First-principles data

| crystal | experiment | method | a [Å] |
|---|---|---|---|
| δ-yttrium(II) hydride | a = 5.245 Å (diffraction) | r2SCANh | 5.197 |